MnCoO4 [Imma]
functional: DFT (LDA)
calculated band gap: 0.0 eV

GeIrMgRu (110) [F-43m, cubic], d_slab = 4.3 Å
functional: DFT-r2SCAN
mean distance to the nearest neighbour: 2.603 Å
distance between the film's outermost nuclei: 3.150 Å
shortest distance between two atoms: 2.546 Å

As2GeLa4 [I-42d, tetragonal], Si on the Ge site, on 1 of 4 sublattice sites
functional: DFT (LDA)
remark: doubtful: it includes the strain energy of another functional's geometry
substitution energy: 0.4 eV

S10Sn2Ti2Zr [P3m1, trigonal]
functional: r2SCAN+rVV10
calculated widest gap near the Fermi level: 0.683 eV
calculated gap between filled and empty levels: 0.683 eV

Sc3InAl2N6 [C2/m]
functional: GW (G0W0 from r2SCAN)
calculated widest gap near the Fermi level: 2.444 eV
calculated gap between filled and empty levels: 2.444 eV

Al4CoCu5 (010) [C2/m, monoclinic], d_slab = 7.9 Å
functional: DFT-r2SCAN
mean distance to the nearest neighbour: 2.440 Å
distance between the film's outermost nuclei: 6.221 Å
shortest distance between two atoms: 2.384 Å

silver gallium telluride (AgGaTe2) [P-4m2, tetragonal]
functional: LC-ωPBE
calculated band gap: 4.9 eV
measured: AgGaTe2 (I-42d): band gap = 1.36 eV

MgMoF6 [C2/m], sheet, 1 layer
functional: HSE06+D3
remark: doubtful: two programs disagree under rVV10
lattice constant b: 7.832 Å

C4NbTaTi2 (110) [P4mm, tetragonal], d_slab = 6.6 Å
functional: GAM
work function: 3.6 eV

Fe4Pd3Pt2 (100) [C2/m, monoclinic], d_slab = 4.0 Å
functional: DFT-PBEsol
magnetic moment: 1.6 μB per atom

Cu4GaTe5 [Cm, monoclinic], neutral Ga-on-Cu antisite defect (site 1 of 4), 30-atom supercell, referenced to the pure elements
functional: DFT-r2SCAN
formation energy: -0.8 eV

Ba2Ga3Ge4In [P-4m2, tetragonal], Zn on the In site, on 1 of 4 sublattice sites
functional: DFT (LDA)
density of states within about 0.4 eV of the Fermi level: 0.345 states/eV per atom

BeCl3Cs [C2/m, monoclinic]
functional: DFT-PBEsol
formation energy: -1.8 eV per atom

Ag2HgI4 [P-42m], Cd substituting for Hg, 25% Cd
functional: SCAN+rVV10
calculated widest gap near the Fermi level: 1.462 eV
calculated gap between filled and empty levels: 1.462 eV
measured: Ag2HgI4 (I-4): band gap = 2.45 eV (nanostructure, diffuse reflectance)

InLaSr2Te4 [P2/m, monoclinic]
functional: r2SCAN+rVV10
calculated gap between filled and empty levels: 0.154 eV

CaPPd2Si [I4mm, tetragonal]
functional: r2SCAN-L
density of states within about 0.2 eV of the Fermi level: 0.433 states/eV per atom